| Formula | Symmetry | System | Method | Remark | Result | experimental value |
|---|---|---|---|---|---|---|
| MgBeSnPbP₂As₂ | P1 | - | PBEsol+D3 | doubtful: the gap is so narrow that the bands may be crossed or inverted | calculated energy band gap 0.05 eV | - |
| CSe | Pnma | at 1 GPa | rVV10 | - | calculated Eg^dir 1.823 eV | - |
| SnB2TiS6 | R-3 | +1% biaxial strain in the (0001) plane | DFT-PBEsol | without LO-TO splitting | top zone-centre optical mode 805 cm-1 | - |
| AgZr | P3̄m1 | - | TM | - | volume per atom 19.8 Å^3/atom | AgZr (P4/nmm): volume = 19.85 Å³/atom (diffraction) |
| Ta2PtGa3 | R-3m | - | DFT-r2SCAN | without LO-TO splitting | top zone-centre optical mode 346 cm-1 | - |
| Mg₄ZnS₃Se₂ | R3m | - | DFT-r2SCAN | without LO-TO splitting | top zone-centre optical mode 402 cm-1 | - |
| ScInN2 | R3m | -0.5% biaxial strain in the (0001) plane | DFT-r2SCAN | - | min. optical phonon freq. at Γ (imag. as negative) 106.8 cm-1; isotropic average of the lattice thermal conductivity tensor at 300 K 67.05 W/mK; κL (⊥ c, 300 K) 79.61 W/mK; κph ∥ c at 300 K 41.94 W/mK; average κL at 300 K (isotopically pure) 67.41 W/mK | - |
| ScSiSe3 | R-3 | - | rVV10 | - | volume per atom 24.8 Å^3/atom | - |
| SrSnS₃ | R3̄c | - | r2SCANh+SOC | - | calculated energy band gap 1.14 eV | - |
| ZrTiC₂ | P4/mmm | - | PBEsol+DMFT | - | highest long-lived on-site d-electron moment in the paramagnetic (PM) phase 0.050 Bohr magnetons; max. instantaneous d moment 1.484 Bohr magnetons; mass enhancement m*/m 1.025 | - |
| MgInAlTe₄ | I4̄ | - | DFT-PBEsol | - | stiffness matrix element C13 21.33 GPa; stiffness matrix element C33 41.10 GPa; stiffness matrix element C44 20.63 GPa; Poisson's ratio (Hill) 0.268; vL (polycrystal) 3.103 km/s; polycrystalline transverse sound velocity 1.746 km/s | - |
| YSc₂InN₄ | Pmm2 | ε_biax = -1% in the (010) plane | DFT-PBEsol | - | ΔE vs. the undeformed cell 3.218 meV/atom; mean in-plane normal stress in the tension-positive convention -4.099 GPa | - |
| YPtAu₂ | I4/mmm | - | DFT (LDA) | - | calculated energy band gap 0.00 eV | - |
| Mn₂CoGa | F4̄3m | ε_biax = +2.4% in the (001) plane | DFT-HSE06 | - | calculated energy band gap 0.00 eV | unstrained Mn2CoGa (F-43m): band gap = 0 eV (metallic, no gap) |
| SrCd₂O₃ | Cmmm | - | DFT-r2SCAN | - | formation enthalpy -1.61 eV atom⁻¹ | - |
| CoFCl | P2₁/m | - | DFT-r2SCAN | - | net spin moment 1.00 μB per atom | - |
| Gd₃Pd₅RhIn₃ | Imm2 | - | DFT-PBEsol | - | bulk elastic modulus 119 GPa | - |
| Ta8Cu | I4/mmm | - | DFT-PBEsol | - | min. optical phonon freq. at Γ (imag. as negative) 83.33 cm-1 | - |
| TiPt2In | P4/mmm | - | PET-MAD-S 1.6 (machine-learned potential) | without LO-TO splitting | top zone-centre optical mode 249 cm-1 | - |
| Pt₅Ag | P4/mmm | - | DFT-HSE06 | doubtful | DOS within ~0.2 eV of EF 0.899 states/eV per atom | - |
| Hg₂SeS | Cmmm | - | DFT-r2SCAN | - | density 7.287 g/cm^3; average nearest-neighbour interatomic distance 2.575 angstrom; lattice parameter a 10.24 angstrom; cell parameter along the b axis 10.61 angstrom; c lattice constant 4.296 angstrom; avg. distance from S to its 4 NNs 2.579 angstrom | - |
| CaLuZn | I4mm | - | DFT-PBEsol | - | bulk elastic modulus 41 GPa | - |
| Hf3ZrSe8 | P-3m1 | at 1 GPa | rVV10 | - | min. optical phonon freq. at Γ (imag. as negative) 17.54 cm-1 | - |
| Mg₂BeHgZn₂Te₆ | C2 | under +4.5% shear between [100] and [010] | DFT-PBEsol | without LO-TO splitting | top zone-centre optical mode 443 cm-1 | - |